Computed values

Formula; Symmetry; System; measured; Method; Remark; Result
δ-HAlO₂; Pmn2₁; ε_biax = +1.5% in the (001) plane; -; r2SCAN+rVV10; -; electron band mass 0.39 m0
ordered Mg₀.₅Zn₀.₅Se; R3̄m; -; -; GLLB-SC; doubtful; directional harmonic mean hole mass ⟨1/mh*⟩⁻¹ 0.595 m0
Na2Te; Fm-3m; -0.8% biaxial strain in the (001) plane; unstrained Na2Te (Fm-3m): volume = 32.60 Å³/atom (diffraction); GGA-PBE; -; volume per atom 32.6 Å³ per atom
HfWMoC₃; P3m1; -; -; GGA-PBEsol; -; "N(E) within ~0.2 eV of EF 0.470 states/eV per atom; VRH shear modulus G 167.4 GPa; Hill-averaged Young's modulus 429.6 GPa; elastic modulus C11 563.1 GPa; elastic modulus C12 175.0 GPa; elastic modulus C13 248.6 GPa"
YGa₂; P6/mmm; under biaxial strain of +3.6% in the (0001) plane, other dimensions fixed; -; PET-OMAD-S (machine-learned potential); -; "total energy per atom referenced to zero strain 31.84 meV per atom; mean biaxial stress (tension positive) 6.415 GPa"
ScAlN2; P-4m2; -; -; r²SCAN; -; theoretical band gap Eg 2.62 eV
AuCd; P6₃/mmc; lattice fixed to that of AuSn; -; GGA-PBE; -; "N(E) within ~0.2 eV of EF 0.267 states/eV per atom; mean Fermi speed 11.16 10⁵ m/s"
SnSiO4; Cmmm; on the lattice of SnGeO4; -; GGA-PBEsol; -; directional harmonic mean hole mass ⟨1/mh*⟩⁻¹ 1.468 m0
B2 ZrOs; -; -; -; r²SCAN; -; "N(E) within ~0.2 eV of EF 0.171 states/eV per atom; mean Fermi speed 9.696 10⁵ m/s; ħω_p (directional average) 4.790 eV; direction-averaged resistivity scaling figure of merit (ρ0λ) 20.10 10⁻¹⁶ Ω m²"
hcp Hf; P63/mmc; -; -; vdW-DF-cx; -; ρλ along the c-axis 11.40 10⁻¹⁶ Ω m²
hexagonal trilithium phosphide; -; ε_biax = -1% in the (0001) plane; -; MS2; -; "total energy per atom referenced to zero strain 1.253 meV per atom; mean biaxial stress (tension positive) -1.408 GPa"
IrCu; P-6m2; -; -; GGA-PBE; -; "N(E) within ~0.2 eV of EF 1.170 states/eV per atom; mean Fermi speed 3.016 10⁵ m/s"